Calculated properties

When CaAgNi4 in I-4m2 is calculated with SevenNet-0 (machine-learned potential), the polycrystalline longitudinal sound velocity is 4.786 km s⁻¹, the transverse acoustic velocity vT in polycrystalline form is 2.346 km s⁻¹ and the Debye temperature (elastic) is 323.6 K.
When monoclinic MnFeS3 in P2_1/m, #11 is calculated with PBEsol, the polycrystalline longitudinal sound velocity is 5.365 km s⁻¹, the transverse acoustic velocity vT in polycrystalline form is 3.333 km s⁻¹ and the Debye temperature (elastic) is 452.3 K.
When Zn2Si2PSbAs2 in C2 is calculated with PBEsol, the polycrystalline longitudinal sound velocity is 5.305 km s⁻¹, the transverse acoustic velocity vT in polycrystalline form is 3.037 km s⁻¹ and the Debye temperature (elastic) is 358.7 K.
We ran PBEsol on orthorhombic BaSrCa2Zn2N4 in Amm2, #38 and found that its polycrystalline longitudinal sound velocity is 4.965 km s⁻¹, its transverse acoustic velocity vT in polycrystalline form is 2.608 km s⁻¹ and its Debye temperature (elastic) is 330.1 K.
We ran PBEsol on orthorhombic Li9SbAs2 in Immm, #71 and found that its polycrystalline longitudinal sound velocity is 5.073 km s⁻¹, its transverse acoustic velocity vT in polycrystalline form is 3.184 km s⁻¹ and its Debye temperature (elastic) is 422.6 K.
We ran PET-OMAD-S (machine-learned potential) on Pd3Ag2S in P4132 and found that its polycrystalline longitudinal sound velocity is 4.108 km s⁻¹, its transverse acoustic velocity vT in polycrystalline form is 1.753 km s⁻¹ and its Debye temperature (elastic) is 236.6 K. Experiment gives it a Debye temperature of 230 K (single crystal, calorimetric, T^3 term of low-temperature heat capacity in 1 T).
We ran PBEsol on Sr2Ca2MgIn3 in R3m and found that its polycrystalline longitudinal sound velocity is 3.696 km s⁻¹, its transverse acoustic velocity vT in polycrystalline form is 2.156 km s⁻¹ and its Debye temperature (elastic) is 228.9 K.
When rhombohedral TaV2N3 in R32, #155 is calculated with HSE06, the polycrystalline longitudinal sound velocity is 8.648 km s⁻¹, the transverse acoustic velocity vT in polycrystalline form is 5.268 km s⁻¹ and the Debye temperature (elastic) is 827.7 K.
When rhombohedral Ga2CrAlO6 in R3, #146 is calculated with r²SCAN, the polycrystalline longitudinal sound velocity is 8.499 km s⁻¹, the transverse acoustic velocity vT in polycrystalline form is 4.674 km s⁻¹ and the Debye temperature (elastic) is 735.6 K.
When triclinic InGa3Al4SbAs7 in P1, #1 is calculated with PET-OMAD-S (machine-learned potential), the polycrystalline longitudinal sound velocity is 4.773 km s⁻¹, the transverse acoustic velocity vT in polycrystalline form is 2.679 km s⁻¹ and the Debye temperature (elastic) is 306.7 K.
We ran PET-OMAD-S (machine-learned potential) on Ga2Al2B2AsP5 in C2 and found that its polycrystalline longitudinal sound velocity is 6.938 km s⁻¹, its transverse acoustic velocity vT in polycrystalline form is 3.900 km s⁻¹ and its Debye temperature (elastic) is 498.6 K.
When IrRhGa8Al2 in I422 is calculated with PBEsol, the polycrystalline longitudinal sound velocity is 4.437 km s⁻¹, the transverse acoustic velocity vT in polycrystalline form is 2.076 km s⁻¹ and the Debye temperature (elastic) is 274.4 K.